Simulation summary

MnCoPtNi (Pmmm) by GGA-PBEsol -> lattice parameter a 3.597 Å, b 3.615 Å, c-axis length 3.667 Å, density 12.80 g/cm3, mean nearest-neighbour distance 2.550 Å
TaSn2SSe5 (P3m1) by rev-vdW-DF2 -> lattice parameter a 3.706 Å, c-axis length 18.33 Å, density 6.436 g/cm3, mean nearest-neighbour distance 2.664 Å
rhombohedral BiAlO3 (R3c), -1.2% uniaxial strain along [11-20] by HSE06 -> lattice parameter a 5.376 Å, c-axis length 13.38 Å, density 8.533 g/cm3, mean nearest-neighbour distance 1.940 Å, distance from oxygen to the closest atom in its first coordination shell 1.860 Å, first-shell O bond distance (max.) 2.021 Å; vs measured: unstrained BiAlO3 (R3c): a = 5.375, c = 13.391 Å (powder); unstrained BiAlO3 (perovskite, R3c): density 8.201 g/cm³ (from unit-cell volume)
Pb3Zn2STe4 (R3m), at 1.5 GPa by r²SCAN -> lattice parameter a 4.273 Å, c-axis length 54.80 Å, density 7.445 g/cm3, mean nearest-neighbour distance 2.852 Å, distance from zinc to the closest atom in its first coordination shell 2.659 Å, first-shell Zn bond distance (max.) 3.239 Å
GeBi2Te4 (I-4m2) by r²SCAN -> lattice parameter a 6.204 Å, c-axis length 12.22 Å, density 7.068 g/cm3, mean nearest-neighbour distance 3.045 Å; vs measured: GeBi2Te4 (hexagonal, R-3m): density 7.54 g/cm³ (experimental density)
In2PAs (Pm), +2.4% biaxial strain in the (001) plane by r²SCAN -> lattice parameter a 7.531 Å, b 4.351 Å, c-axis length 10.25 Å, density 4.975 g/cm3, mean nearest-neighbour distance 2.595 Å, distance from phosphorus to the closest atom in its first coordination shell 2.567 Å
Ru5CoNi2 (I4/mmm) by r²SCAN -> lattice parameter a 5.232 Å, c-axis length 7.349 Å, density 11.25 g/cm3, mean nearest-neighbour distance 2.607 Å, distance from nickel to the closest atom in its first coordination shell 2.607 Å, first-shell Ni bond distance (max.) 2.616 Å
WMoIrCu (Pmm2) by r²SCAN -> lattice parameter a 2.729 Å, b 4.373 Å, c-axis length 4.810 Å, density 15.49 g/cm3, mean nearest-neighbour distance 2.692 Å, distance from iridium to the closest atom in its first coordination shell 2.678 Å
Zr3HfSe2Te6 (P2/m) by r2SCAN+rVV10 -> lattice parameter a 9.493 Å, b 3.941 Å, c-axis length 9.620 Å, density 6.349 g/cm3, mean nearest-neighbour distance 2.803 Å, lattice parameter β (conventional cell) 91.01 degrees
LaNi7O12 (Im-3), at 9 GPa by r²SCAN -> lattice parameter a 7.120 Å, density 6.826 g/cm3, mean nearest-neighbour distance 1.892 Å, distance from lanthanum to the closest atom in its first coordination shell 2.572 Å, first-shell La bond distance (max.) 2.572 Å, (V − V0)/V0 -3.688 %
Sc2AgZn (Cmcm) by r²SCAN -> lattice parameter a 6.743 Å, b 9.593 Å, c-axis length 4.777 Å, density 5.657 g/cm3, mean nearest-neighbour distance 2.884 Å
MnFe2CoNi (P4mm) by GGA-PBEsol (remark: doubtful) -> lattice parameter a 2.462 Å, c-axis length 17.53 Å, density 8.884 g/cm3, mean nearest-neighbour distance 2.455 Å
Al2SSe2 (I41md), -2.4% uniaxial strain along [110] by HSE06 -> lattice parameter a 6.957 Å, c-axis length 11.28 Å, density 2.971 g/cm3, mean nearest-neighbour distance 2.286 Å, distance from sulfur to the closest atom in its first coordination shell 2.202 Å, first-shell S bond distance (max.) 2.202 Å
Y3MnAl3SiGe (P-6), spins ferromagnetic by GGA-PBEsol -> lattice parameter a 6.858 Å, c-axis length 4.170 Å, density 4.920 g/cm3, mean nearest-neighbour distance 2.709 Å
Ta2Ti2Cu3 (P3m1) by r²SCAN -> lattice parameter a 4.889 Å, c-axis length 4.970 Å, density 10.46 g/cm3, mean nearest-neighbour distance 2.535 Å
HfTiTe4 (P2/m) by r2SCAN+D3(BJ) -> lattice parameter a 6.651 Å, b 3.879 Å, c-axis length 6.722 Å, density 7.055 g/cm3, mean nearest-neighbour distance 2.801 Å; vs measured: c = 6.578 Å (X-ray diffraction, on the paper's own axes)
AgAuPbO2 (C2/c) by r²SCAN -> lattice parameter a 8.510 Å, b 9.083 Å, c-axis length 6.210 Å, density 10.09 g/cm3, mean nearest-neighbour distance 2.102 Å, lattice parameter β (conventional cell) 131.7 degrees
Mg3HgZn2S6 (P1), Cm order with 33% unlike pairs by GGA-PBEsol -> lattice parameter a 3.950 Å, b 7.604 Å, c-axis length 9.352 Å, density 3.782 g/cm3, mean nearest-neighbour distance 2.380 Å
Rb2FeF5 (P4/mmm) by HSE06 -> lattice parameter a 6.308 Å, c-axis length 3.966 Å, density 3.386 g/cm3, mean nearest-neighbour distance 2.195 Å
Hf3Pd (Pm-3n) by r²SCAN -> lattice parameter a 5.396 Å, density 13.57 g/cm3, mean nearest-neighbour distance 2.778 Å
Cd6S2SeTe3 (Cm) by r²SCAN -> lattice parameter a 14.68 Å, b 4.441 Å, c-axis length 12.44 Å, density 5.422 g/cm3, mean nearest-neighbour distance 2.654 Å, lattice parameter β (conventional cell) 114.9 degrees
purple plague (AuAl2) (Fm-3m), +1% biaxial strain in the (111) plane by r²SCAN -> lattice parameter a 6.027 Å, density 7.614 g/cm3, mean nearest-neighbour distance 2.599 Å, distance from gold to the closest atom in its first coordination shell 2.599 Å, first-shell Au bond distance (max.) 2.613 Å, out-of-plane strain ε⊥ for the (111) orientation -0.911 %; vs measured: unstrained AuAl2 (Fm-3m): a = 5.999 Å (XRD); unstrained AuAl2 (fcc, Fm-3m): density 7.71 g/cm³ (X-ray density from lattice constant)
PdCuSn4 (P4/mmm), +0.75% uniaxial strain along [001] by r²SCAN -> lattice parameter a 4.564 Å, c-axis length 6.461 Å, density 7.955 g/cm3, mean nearest-neighbour distance 2.789 Å, distance from palladium to the closest atom in its first coordination shell 2.806 Å, first-shell Pd bond distance (max.) 2.806 Å
YAu2GaAl (P4/nmm) by r²SCAN -> lattice parameter a 4.277 Å, c-axis length 10.65 Å, density 9.876 g/cm3, mean nearest-neighbour distance 2.664 Å, distance from yttrium to the closest atom in its first coordination shell 3.238 Å, first-shell Y bond distance (max.) 3.454 Å